Computed values

Compound & Space group & System & expt. & Method & Remark & Result \\
\hline
hexagonal MnTe & - & +0.8% biaxial strain in the (0001) plane & unstrained MnTe (NiAs type, P63/mmc): ordered moment = 5 μB (for Mn) & SCAN & - & largest spin moment on one atom 4.145 μB \\
MnNiV2O7 & C2 & - & - & PBE & not the ground state & largest spin moment on one atom 3.774 μB \\
YCr2CdO6 & Pm & - & - & r2SCAN & - & largest spin moment on one atom 2.710 μB \\
Na4AuVO5 & Cmcm, orthorhombic & - & - & r2SCAN & - & largest spin moment on one atom 0.970 μB \\
Li2CoMn3O8 & R-3m, rhombohedral & - & - & r2SCAN & - & largest spin moment on one atom 2.334 μB \\
AuCrO2 & R-3m, rhombohedral & - & - & PBEsol & - & largest spin moment on one atom 2.868 μB \\
Li2WCr3O8 & Cmc2_1, orthorhombic & - & - & PBE+U & - & largest spin moment on one atom 2.930 μB \\
La2CoZrO6 & Fm-3m, cubic & - & - & HSE06 & not the ground state & largest spin moment on one atom 2.660 μB \\
InSbNi2O6 & R3, rhombohedral & -3% biaxial strain in the (0001) plane, other dimensions held & InSbNi2O6 (R3): ordered moment = 1.89 μB (for Ni, at 1.7 K, by neutron diffraction, on a powder) & PBEsol & - & largest spin moment on one atom 1.331 μB; energy relative to the unstrained cell 29.89 meV/atom; mean in-plane stress, positive in tension -15.07 GPa \\
NaMnAs & P4/nmm & -2.4% biaxial strain in the (110) plane & unstrained NaMnAs (PbFCl type, P4/nmm): ordered moment = 4.01 μB (for Mn, extrapolated to 0 K) & PBEsol & - & largest spin moment on one atom 3.258 μB; energy relative to the unstrained cell 7.183 meV/atom; mean in-plane stress, positive in tension -2.584 GPa \\
Na2MnTiF8 & I-4, tetragonal & - & - & r2SCAN & - & largest spin moment on one atom 4.570 μB \\
CoC2N2S2 & - & 2D sheet & - & LDA & - & largest spin moment on one atom 0.697 μB \\
Li2MnF6 & P-3m1, trigonal & - & - & rSCAN & - & largest spin moment on one atom 2.799 μB \\
spinel CdCr2S4 & Fd-3m, cubic & +1% biaxial strain in the (001) plane, other dimensions held & unstrained CdCr2S4 (normal cubic spinel, Fd-3m): ordered moment = 3 μB (single crystal, for Cr, 2 K, SQUID magnetometry) & PBEsol & - & largest spin moment on one atom 2.938 μB \\
LiNiF4 & Cmmm & - & - & LDA & - & largest spin moment on one atom 0.768 μB \\
MoVS2Se2 & P3m1, trigonal & +3% biaxial strain in the (0001) plane & - & PBE+D3(BJ) & - & largest spin moment on one atom 0.740 μB; energy relative to the unstrained cell 21.30 meV/atom; mean in-plane stress, positive in tension 6.161 GPa \\
Ca4FeTaO8 & Cmmm, orthorhombic & on the lattice of Sr4FeTaO8 & - & PBEsol & - & largest spin moment on one atom 2.193 μB \\
Co2HfO5 & Cmcm, orthorhombic & - & - & r2SCAN & - & largest spin moment on one atom 3.020 μB \\
MgCr2O4 & Cmc21 & +0.5% uniaxial strain along [001] & unstrained MgCr2O4 (I41/amd): ordered moment = 1.94 μB (for Cr, neutron diffraction) & PBE & - & largest spin moment on one atom 2.295 μB; energy relative to the unstrained cell 0.186 meV/atom; uniaxial stress, positive in tension 1.405 GPa \\
Gd2NiP2 & P6_3/mmc, hexagonal & - & - & PBE+U & - & largest spin moment on one atom 6.900 μB \\
MgFe2O4 & I4_1/amd, tetragonal & -0.8% uniaxial strain along [100] & MgFe2O4 (spinel, Fd-3m): ordered moment = 2.48 μB (for Fe, Fe3+ on octahedral B site, 14 mol% Mg on A sites, neutron diffraction) & PBEsol & - & largest spin moment on one atom 3.721 μB; energy relative to the unstrained cell 0.403 meV/atom; uniaxial stress, positive in tension -1.194 GPa \\
Na3MnTlIn & C222_1, orthorhombic & - & - & PBE & - & largest spin moment on one atom 3.800 μB \\
Lu2MnGeTe5 & P3m1 & on the lattice of Sc2MnGeTe5 & - & rev-vdW-DF2 & - & largest spin moment on one atom 4.118 μB \\
CuCr2O4 & Fd-3m, cubic & - & CuCr2O4 (Fddd): ordered moment = 2.61 μB (for Cr, 2 K, neutron powder diffraction) & PBE+U & - & largest spin moment on one atom 2.930 μB \\
FePb2TaO6 & Pmma, orthorhombic & - & FePb2TaO6 (alloy, R3m): ordered moment = 3.08 μB (for Fe, 10 K, neutron powder diffraction) & PBEsol+U & not the ground state & largest spin moment on one atom 4.321 μB \\
MnO & R-3m, rhombohedral & - & ordered moment = 4.7 μB (NaCl type, rhombohedrally distorted, for Mn) & PBEsol+U & - & largest spin moment on one atom 4.625 μB \\
Zn2NiO3 & P-3m1 & -3% biaxial strain in the (0001) plane & - & HSE06 & - & largest spin moment on one atom 1.699 μB \\
Ba2VPtO6 & Fm-3m, cubic & - & - & PBE+U & - & largest spin moment on one atom 0.390 μB \\
La2FeAlO6 & P4/mmm, tetragonal & at 3 GPa & - & PBE & doubtful & largest spin moment on one atom 2.102 μB \\
Mn5In3O14 & P31m, trigonal & - & - & PBE+U & - & largest spin moment on one atom 4.160 μB \\
NaFeO2 & C2/m, monoclinic & +2.4% biaxial strain in the (100) plane & unstrained NaFeO2 (β, Pna21): ordered moment = 4.2 μB (for Fe, 290 K) & AM05 & - & largest spin moment on one atom 3.822 μB \\
MoReSn2Te8 & P3m1, trigonal & - & - & LDA & doubtful & largest spin moment on one atom 0.000 μB \\